Simulation summary

Crystal; Symmetry; Case; Theory; Result; measured
calcite-type scandium borate; R-3c; 1.5 GPa; DFT (PBEsol); harmonic mean of the directional hole effective masses 1.610 m₀; -
wurtzite boron phosphide; P63mc; ε_[0001] = +2%, uniaxial; HSE06@PBE; computed minimum direct band gap 3.662 eV; BP (F-43m): smallest direct gap 4.25 eV (film, photo- and electroreflectance)